{"formula": "Mg6SnSSe6", "sg": "R3m", "xc": "GGA-PBEsol", "volume [Å³ per atom]": 20.8}
{"formula": "V3Te2Se2", "sg": "C2/m, no. 12", "case": "spin-polarized, FM", "xc": "TM", "volume [Å³ per atom]": 19.5}
{"formula": "AlFe2Ti", "sg": "P4/mmm, no. 123", "xc": "vdW-DF2", "volume [Å³ per atom]": 12.9}
{"formula": "CaSrBa2P2O", "sg": "Cmcm, no. 63", "xc": "SevenNet-0 (machine-learned potential)", "volume [Å³ per atom]": 27.3}
{"formula": "crystalline borazine (BNH2)", "case": "at a pressure of 0.5 GPa", "xc": "r2SCAN+D4", "volume [Å³ per atom]": 8.8, "measured": "BNH2 (P43212) at ambient pressure: volume = 10.14 Å³/atom (diffraction)"}
{"formula": "Hf2ZrGeS8", "sg": "Cmmm", "xc": "SevenNet-l3i5 (machine-learned potential)", "volume [Å³ per atom]": 22.4}
{"formula": "Ca4N2HBr", "sg": "R-3m, no. 166", "xc": "r²SCAN", "volume [Å³ per atom]": 18.2}
{"formula": "TiSnAg2Te4", "sg": "Fmm2, no. 42", "xc": "PET-OMat-S (machine-learned potential)", "volume [Å³ per atom]": 34.6}
{"formula": "Al4Au3La2Ge", "sg": "P-4m2, no. 115", "case": "-3% uniaxial deformation along [100]", "xc": "PET-OMat-S (machine-learned potential)", "volume [Å³ per atom]": 20.7}
{"formula": "Na2CuF4", "sg": "P21/c", "case": "-1.2% biaxial strain in the (010) plane", "xc": "GGA-PBEsol", "volume [Å³ per atom]": 12.1, "measured": "unstrained Na2CuF4 (P21/c): volume = 12.26 Å³/atom (diffraction)"}
{"formula": "Ge2HgS2Te", "sg": "P-3m1", "case": "at 1.5 GPa", "xc": "r²SCAN", "volume [Å³ per atom]": 21.8}
{"formula": "Hg3ZnS4", "sg": "P-43m", "case": "P-43m order", "xc": "HSE", "volume [Å³ per atom]": 24.4}
{"formula": "SnSr3Se", "sg": "Pm-3m, no. 221", "xc": "optB86b-vdW", "volume [Å³ per atom]": 38.4}
{"formula": "CdAg3", "sg": "Pm-3m, no. 221", "xc": "optPBE-vdW", "volume [Å³ per atom]": 18.8}
{"formula": "Ag4SiGeS6", "sg": "P1, no. 1", "case": "-1% uniaxial deformation along [100]", "xc": "MACE-MPA-0 (machine-learned potential)", "volume [Å³ per atom]": 22.3}
{"formula": "Hf3IrPdIn3", "sg": "P-6", "case": "-1% biaxial strain in the (11-20) plane", "xc": "r²SCAN", "volume [Å³ per atom]": 19.7}
{"formula": "CO2", "sg": "Cc, no. 9", "xc": "TPSS", "volume [Å³ per atom]": 8.1, "measured": "CO2 (Pa-3): volume = 14.82 Å³/atom (150 K, diffraction)"}
{"formula": "AlAgGeO4", "sg": "I-4, no. 82", "case": "under biaxial strain of +1.2% in the (001) plane", "xc": "GGA-PBEsol", "volume [Å³ per atom]": 14.3}
{"formula": "V2Sn3S6Se4", "sg": "P3m1", "case": "+3% uniaxial strain along [11-20]", "xc": "r2SCAN+D3(BJ)", "volume [Å³ per atom]": 22.4}
{"formula": "Mo2V", "sg": "I4/mmm, no. 139", "xc": "MS0", "volume [Å³ per atom]": 14.7}
{"formula": "Sr2AlNbO6", "sg": "Fm-3m", "case": "+1.5% biaxial strain in the (111) plane", "xc": "PET-OMat-S (machine-learned potential)", "volume [Å³ per atom]": 12.5}
{"formula": "SnCdPb2Te4", "sg": "R3m, no. 160", "case": "at a pressure of 1.5 GPa", "xc": "MACE-MPA-0 (machine-learned potential)", "volume [Å³ per atom]": 31.9}
{"formula": "ordered GaTe0.625Se0.375", "sg": "Pm, no. 6", "case": "Pm ordered phase, 36% dissimilar pairs", "xc": "rev-vdW-DF2", "volume [Å³ per atom]": 28.7}
{"formula": "Cs2NpBr6", "sg": "Fm-3m", "xc": "MACE-MPA-0+D3(BJ) (machine-learned potential)", "volume [Å³ per atom]": 37.9}
{"formula": "MnAuCsTe2", "sg": "Cmme, no. 67", "case": "ferromagnetic alignment", "xc": "DFT-LDA", "volume [Å³ per atom]": 29.9}
{"formula": "chalcopyrite MgSiP2", "xc": "r²SCAN", "volume [Å³ per atom]": 20.8, "measured": "volume = 20.65 Å³/atom (diffraction)"}
{"formula": "BiFeO4", "sg": "I4_1/a, no. 88", "case": "at a pressure of 6 GPa", "xc": "GGA-PBEsol", "volume [Å³ per atom]": 11.8}
{"formula": "W2La2C3", "sg": "C2/m, no. 12", "xc": "GAM", "volume [Å³ per atom]": 17.4}
{"formula": "C6H22Cl4N2Sn", "sg": "P-1, no. 2", "xc": "r2SCAN+D3(BJ)", "volume [Å³ per atom]": 10.3, "measured": "volume = 10.92 Å³/atom (297 K, diffraction)"}
{"formula": "AlInZn4O7", "sg": "P6_3/mmc, no. 194", "case": "-1.6% uniaxial deformation along [1-100]", "xc": "MACE-MPA-0 (machine-learned potential)", "volume [Å³ per atom]": 12.0}
{"formula": "Zn2MoTi2Zr", "sg": "Cmmm, no. 65", "xc": "MACE-MPA-0 (machine-learned potential)", "volume [Å³ per atom]": 16.8}
{"formula": "VSe2", "sg": "P-3m1, no. 164", "case": "ferromagnetic (0001) planes stacked antiferromagnetically", "xc": "rev-vdW-DF2", "volume [Å³ per atom]": 19.6}